First-principles data

PET-OMat-S (machine-learned potential) gives orthorhombic Ta2Ti2CN (Imm2) a bulk modulus of 176 GPa.

r2SCAN gives tetragonal YZr2Rh2Pt (I4/mmm) a formation energy of -0.95 eV per atom.

HSE06 predicts that monoclinic BiSO3F (P21/m) has a calculated smallest direct gap of 4.609 eV, a shear modulus (Hill average) of 11.04 GPa, a Young's modulus (Hill average) of 30.33 GPa, a Poisson's ratio (Hill average) of 0.374, a longitudinal speed of sound in a polycrystal of 3.367 km/s and a transverse speed of sound in a polycrystal of 1.512 km/s.

DD-r2SCANH gives low cristobalite (SiO2) (+2% equibiaxial strain in (110), other strain components zero) a calculated smallest direct gap of 10.46 eV. Experimentally, unstrained SiO2 (P42/mnm) has an optical gap of 8.75 eV (single crystal, 290 K, optical absorption threshold).

PBEsol gives orthorhombic CaHP (Pnma) a lowest optical phonon at the zone centre (negative if imaginary) of 102.5 cm⁻¹.

LDA gives tetragonal GaAlN2 (P4/nmm) (shear strain of +4.5% between the [110] and [001] directions) an energy relative to the unstrained cell of 14.55 meV/atom and a shear stress of 11.81 GPa.

PBEsol predicts that tetragonal EuAgTeF (P4/nmm) has a net magnetic moment of 1.75 μB per atom.

optPBE-vdW gives cubic La3GaC (Pm-3m) a formation energy of -0.33 eV per atom.

PBEsol predicts that cubic ZnO (F-43m) ([001] axis strained uniaxially by +1.2%) has a lowest optical phonon at the zone centre (negative if imaginary) of 380.8 cm⁻¹.

r2SCAN gives Rh6GaSn (Cmmm) a density of states within about 0.4 eV of the Fermi level of 0.965 states/eV per atom, a highest zone-centre vibration of the computed cell of 246.3 cm⁻¹ and an energy of mixing from Rh3Sn and Rh3Ga in the I4/mmm structure of 14.36 meV/atom.

r2SCAN gives LaYNb2O8 (I-4) a density of 5.665 g/cm³, a mean distance to the nearest neighbour of 1.963 Å, a lattice constant a of 5.303 Å, a lattice constant c of 11.29 Å, a mean distance from Y to its 8 nearest neighbours of 2.389 Å and a mean distance from La to its 8 nearest neighbours of 2.475 Å.

SCAN predicts that tetragonal MnSb2 (I4/mcm) has a density of states within about 0.2 eV of the Fermi level of 0.502 states/eV per atom and a largest spin moment on one atom of 3.742 μB. In experiments on MnSb2 (Pnnm), the ordered moment is 2.7 μB (for Mn, 4 K, powder neutron diffraction).

r2SCAN predicts that triclinic MgGaAlSeSTe2 (P1) (under biaxial strain of +1% in the (010) plane) has an energy relative to the unstrained cell of 1.168 meV/atom and a mean in-plane stress, positive in tension of 0.657 GPa.

HSE06 gives tetragonal Cs2MgPbSe4 (I-42m) a calculated band gap of 2.10 eV.

MACE-MPA-0 (machine-learned potential) gives cubic TiRu7 (Fm-3m) a shear modulus (Hill average) of 141.3 GPa, a Young's modulus (Hill average) of 362.1 GPa, an elastic constant C11 of 410.0 GPa, an elastic constant C12 of 208.5 GPa, an elastic constant C44 of 177.3 GPa and a Poisson's ratio (Hill average) of 0.281.

PBEsol+DMFT predicts that tetragonal Co2ZrGe2 (I4/mmm) has a calculated band gap of 0.00 eV.